First-principles data

crystal  space group  case  functional  remark  result  experiment
Fe2P2O7  C2/m  (010) surface, 12.0 Å film  r²SCAN  -  electron affinity (EA) 3.76 eV  -
YCu2BiO2Se2  P4mm  lanthanum substitutional on yttrium (La_Y), substituted fraction x = 1/4  r2SCAN+D3(BJ)  -  energy of substitution 0.00 eV  -
CdGaNO  Pca21  Pb substituting for Ga, 1 in 8  r²SCAN  -  theoretical widest band gap in the vicinity of the Fermi level 0.521 eV; theoretical E_LUMO − E_HOMO 0.000 eV  -
MgHf5Ir6  C2/m  iron substitutional on iridium (Fe_Ir) (next to 6 Hf, 4 Ir and 2 Mg), substituted fraction x = 1/12  r2SCAN+rVV10  -  D(E) averaged from about 0.4 eV below to about 0.4 eV above E_F 0.497 states/eV per atom  -
Mg2RhAl4Ge2  C2/m  -  MS-PBEl  -  D(E) averaged from about 0.4 eV below to about 0.4 eV above E_F 0.229 states/eV per atom  -
WTiMo2Te8  P-6m2  neutral tungsten vacancy (V_W), periodic cell with 48 atoms  HSE06  -  D(E) averaged from about 0.4 eV below to about 0.4 eV above E_F 0.193 states/eV per atom  -
CaVGe3 (10-10)  P63/mmc  5.3 Å thin film  PET-OMAD-S (machine-learned potential)  -  surface energy σ 0.92 J/m^2  -
Fe3Pt  R-3m  (0001) surface, 5.2 Å film  PBEsol  -  total magnetic moment per atom 2.17 Bohr magnetons per atom  -
HfAu6In  C2/m  -  HSE12  -  D(E) averaged from about 0.4 eV below to about 0.4 eV above E_F 0.172 states/eV per atom  -
Zr2InN MAX phase  -  -  LDA  -  D(E) averaged from about 0.4 eV below to about 0.4 eV above E_F 0.410 states/eV per atom  -
TiNbPd14  Cmmm  -  r²SCAN  -  E_f -0.35 eV atom⁻¹  -
GaF3  R-3m  -  LDA  -  atomic volume 13.1 Å^3/atom  GaF3 (R-3c): volume = 11.77 Å³/atom (293 K, diffraction)
Nb4NiP  P4/mcc  -  r²SCAN  -  a-axis lattice constant 6.147 Å; lattice parameter c 4.955 Å  -
YHf2Rh3 (110)  P4/mmm  9.1 Å thin film  PBEsol  -  surface energy σ 1.57 J/m^2  -
Mg2PN3  Cmc21  arsenic substitutional on nitrogen (As_N) (next to 2 P), substituted fraction x = 1/18  LDA  -  theoretical widest band gap in the vicinity of the Fermi level 2.553 eV; theoretical E_LUMO − E_HOMO 2.553 eV  undoped Mg2PN3 (Cmc21): band gap = 5.3 eV (powder, N K-edge X-ray emission and absorption spectroscopy)
LaO2  Immm  -  SG4  -  theoretical band gap 2.84 eV  -
Ta3V3Pt2  R32  -  LDA  -  D(E) averaged from about 0.4 eV below to about 0.4 eV above E_F 1.169 states/eV per atom  -
Ga2Te5  P-1  -  HSE06+D3  -  atomic volume 32.5 Å^3/atom  -
RuRhCoAl3  P4mm  germanium substitutional on aluminum (Ge_Al) (next to 4 Rh and 4 Ru), substituted fraction x = 1/12  optB88-vdW  doubtful: it includes the strain energy of another functional's geometry  energy of substitution 1.40 eV  -
Na2PtTe2 (100)  Cmc21  7.8 Å thin film  PBEsol  -  electron affinity (EA) 3.37 eV  -
Pt2Se3Te  Pm  2D slab, 3-layer stack  rev-vdW-DF2  -  D(E) averaged from about 0.2 eV below to about 0.2 eV above E_F 0.234 states/eV per atom  -
CeNi9Si2  I41/amd  neutral antisite nickel on the silicon sublattice (Ni_Si), vs. pure elements, 24 atoms/cell  HSE06  doubtful: it includes the strain energy of another functional's geometry  ΔE_f 2.92 eV  -
SnSi4  Imm2  -  r²SCAN  -  a-axis lattice constant 4.000 Å; b 20.08 Å; lattice parameter c 5.656 Å  -
Ag3MnP2O8  P-1  neutral antisite manganese on the phosphorus sublattice (Mn_P), periodic cell with 42 atoms  AK13  -  net spin magnetisation per cell 14 Bohr magnetons; largest local magnetic moment (spin contribution) 3.890 Bohr magnetons  -